| Formula | Symmetry | Case | Functional | Result | measured |
|---|---|---|---|---|---|
| LaY3O6 | R3 | +1.2% biaxial strain in the (0001) plane | PET-OMat-S (machine-learned potential) | strain energy E_s 3.661 meV/atom; mean in-plane stress σ_∥ (positive = tensile) 3.311 GPa | - |
| fluorite calcium fluoride | - | -1% biaxial strain in the (001) plane | PBE0@PBE | calculated band gap E_g 10.34 eV | unstrained CaF2 (Fm-3m): band gap 12.0 eV |